Computed values

When unstrained MgCu2SiSe4 (Pmn21) is measured, the volume is 21.98 Å³/atom (293 K, diffraction). HSE06 gives wurtzite-stannite MgCu2SiSe4 (-0.5% [010] uniaxial strain) an average volume per atom of 22.2 Å³/atom.
HSE06 predicts that triclinic Mg2Hg4Se5S (space group P1) has a conduction-band effective mass of 0.08 m_e.
PBEsol predicts that monoclinic Y4Ni4Ga (space group C2/m) has a frequency of the lowest Γ-point optical mode (negative values denote imaginary frequencies) of 83.10 1/cm.
When C8H6N2S6 (P21/c) at ambient pressure is measured, the volume is 13.60 Å³/atom (150 K, diffraction). HSE06+D3 predicts that monoclinic C8H6N2S6 (space group P21/c) (at 2 GPa) has an average volume per atom of 12.3 Å³/atom.
r2SCAN predicts that delta-MoN (space group P63mc) has a DOS within ~0.4 eV of EF of 0.363 states/eV per atom.
MGGAC gives tetragonal CrCoPt2 (space group P4/mmm) ((001) in-plane biaxial strain of +1.5%) (remark: doubtful) an average vF of 2.971 10⁵ m/s.
MS0 gives Sn4GeTe5 (space group I4/mmm) an average volume per atom of 30.3 Å³/atom.
PET-OMAD-S (machine-learned potential) gives cubic Ag3TlHfS4 (space group P-43m) an average volume per atom of 26.1 Å³/atom.
rev-vdW-DF2 gives triclinic AuSe2Br6 (space group P-1) an average volume per atom of 30.7 Å³/atom.
rev-vdW-DF2 predicts that orthorhombic RuCoNiCu2Al5 (space group Amm2) (-3.6% [001] uniaxial strain) has a DOS within ~0.2 eV of EF of 0.287 states/eV per atom and a maximum atom-resolved spin moment of 0.000 μ_B.
r2SCAN predicts that orthorhombic SnSiC2 (space group Pmm2) has an enthalpy of formation of 0.76 eV/atom.
r2SCAN predicts that rhombohedral Y5N (space group R-3m) (-1.5% [1-100] uniaxial strain) has an a of 3.504 Å, a c-axis lattice parameter of 44.80 Å, a crystal density of 4.747 g/cc, a mean nearest-neighbour distance of 2.958 Å, a smallest first-neighbour distance of yttrium of 2.412 Å and a longest Y bond length in the first coordination shell of 3.786 Å.